At the TPSS level, Mn5Se8 (space group No. 12) shows a net magnetization of 0.2 Bohr magnetons per atom.

According to hybrid DFT (HSE06), Sr3Mn2O8 (space group No. 166) (constrained to the Ba3Mn2O8 lattice) has a net magnetization of 0.3 Bohr magnetons per atom.

At the DFT-PBEsol level, PdNi6Al (space group P4/mmm) shows a net magnetization of 0.3 Bohr magnetons per atom.

At the WC level, FePd (space group No. 166) shows a net magnetization of 1.6 Bohr magnetons per atom. Experiment gives FePd (alloy, Fm-3m) a saturation moment per atom of 1.685 μB (magnetic induction).

According to LAK, CoNiAl (space group No. 216) has a net magnetization of 0.8 Bohr magnetons per atom.

According to DFT-PBE, NiAs-type MnSb has a net magnetization of 1.6 Bohr magnetons per atom. In experiments on it, the saturation moment per atom is 1.76 μB (0 K).

At the WC level, Mn3SnC (space group No. 221) shows a net magnetization of 0.6 Bohr magnetons per atom. Measurements on it find a saturation moment per atom of 0.42 μB (perovskite, ferromagnetic, per Mn atom).

According to DFT-PBE, FeTaS4 (space group No. 65) has a net magnetization of 0.0 Bohr magnetons per atom.

According to DFT-PBEsol, CoNiO2 (space group R-3m) (-1.2% biaxial strain in the (0001) plane) has a net magnetization of 0.2 Bohr magnetons per atom.

At the DFT-PBEsol level, FePd3 (space group No. 123) (remark: not the ground state) shows a net magnetization of 1.0 Bohr magnetons per atom. In the lab, FePd3 (phase not stated) shows a saturation moment per atom of 1.09 μB (atomically ordered, extrapolated to 0 K and infinite field, magnetic induction).

At the vdW-DF-C09 level, NiFe (space group R-3m) shows a net magnetization of 1.6 Bohr magnetons per atom. Experimentally, Fe0.5Ni0.5 (alloy, Fm-3m) has a saturation moment per atom of 1.65 μB (magnetisation).

According to PBE0, olivine LiFePO4 (remark: not the ground state) has a net magnetization of 0.6 Bohr magnetons per atom. As measured, LiFePO4 (Pnma) has a saturation moment per atom of 0.6286 μB (orthorhombic olivine, single crystal, in a saturating field, 5 K, pulsed-field magnetization).

According to DFT-PBE, BiVO4 (space group No. 115) (constrained to the BiSbO4 lattice) has a net magnetization of 0.0 Bohr magnetons per atom.

According to DFT-PBE, YMo2Fe10 (space group No. 71) has a net magnetization of 1.4 Bohr magnetons per atom. Experimentally, YMo2Fe10 (ThMn12 type, I4/mmm) has a saturation moment per atom of 1.31 μB (average per 3d transition metal atom).

At the DFT-PBE level, CuMnCl4 (space group No. 65) (remark: doubtful: it relaxed to a cell whose proportions differ from the given one's by over 8%) shows a net magnetization of 0.7 Bohr magnetons per atom.

At the r²SCAN+rVV10 level, HfWTi2O8 (space group No. 35) shows a net magnetization of 0.2 Bohr magnetons per atom.

According to PBE+U, ZnCoGaO4 (space group No. 74) has a net magnetization of 0.0 Bohr magnetons per atom.

At the PBE+U level, AgCoGaF6 (space group No. 150) shows a net magnetization of 0.3 Bohr magnetons per atom.

At the DFT-PBE level, MnNi6Al (space group No. 123) shows a net magnetization of 0.7 Bohr magnetons per atom. In experiments on Mn0.5Al0.5Ni3 (alloy, Pm-3m), the saturation moment per atom is 0.465 μB (Spontaneous magnetisation extrapolated to 0 K).

According to DFT-PBEsol, MnS (space group Cmc21) (+0.5% uniaxial strain along [001]) has a net magnetization of 0.0 Bohr magnetons per atom.

According to DFT (r2SCAN), Fe6CoPt (space group P4/mmm) (+1% biaxial strain in the (001) plane) has a net magnetization of 2.4 Bohr magnetons per atom.

According to DFT-PBEsol, NaY2FeO6 (space group No. 148) (+3% uniaxial deformation along [0001]) has a net magnetization of 0.3 Bohr magnetons per atom.

At the PW91 level, CrFeO3 (space group No. 155) (under biaxial strain of +2.25% in the (11-20) plane, other dimensions fixed) shows a net magnetization of 0.0 Bohr magnetons per atom.

According to AM05, Sr2ZrRuO6 (space group No. 123) (remark: not the ground state; doubtful) has a net magnetization of 0.1 Bohr magnetons per atom.

At the DFT-PBE level, MnFePdNi (space group No. 47) shows a net magnetization of 1.9 Bohr magnetons per atom.

According to PBE+U, Cu2FeSiTe4 (space group No. 42) ((001)-plane biaxial strain: +1.6%) has a net magnetization of 0.0 Bohr magnetons per atom.

According to DFT (LDA), Mo4FeCoB4 (space group No. 83) ((110)-plane biaxial strain: -1%) has a net magnetization of 0.2 Bohr magnetons per atom.

At the DFT (LDA) level, PbFe2O4 (space group No. 9) (sheared by +2.25% between the [010] and [001] axes) shows a net magnetization of 0.0 Bohr magnetons per atom.

At the DFT-PBEsol level, ScCo6InN2 (space group P4/mmm) (-3% biaxial strain in the (001) plane) shows a net magnetization of 0.4 Bohr magnetons per atom.

According to r²SCAN+rVV10, RuCoPtRh (space group No. 99) (remark: doubtful) has a net magnetization of 0.5 Bohr magnetons per atom.

At the LDA (VWN) level, Fe7Pt8Ni (space group No. 65) shows a net magnetization of 1.4 Bohr magnetons per atom.

According to DFT-PBE, MnFe4Co3 (space group No. 35) ((001)-plane biaxial strain: +0.75%) has a net magnetization of 2.1 Bohr magnetons per atom.